Q: What does AM05 give for Ba2CuMoSe6 in I4/m?
A: The density of states within about 0.2 eV of the Fermi level is 0.468 states/eV per atom, the spin polarisation near the Fermi level is 81.01 % and the largest spin moment on one atom is 1.085 μB.

Task: estimate the EAM (force field) result for Mo₂TaTi in Pmmm, No. 47 (remark: without LO-TO splitting).
Answer: highest zone-center phonon 286 cm⁻¹

Q: What does DFT-LDA give for Re3MoO12 in Cmmm?
A: The formation energy is -2.03 eV per atom.

Task: estimate the revPBE+D3(BJ) result for KBBF (Be₂KBO₃F₂).
Answer: calculated smallest direct gap 6.400 eV
As measured, it has an optical gap of 8.45 eV (UV absorption edge).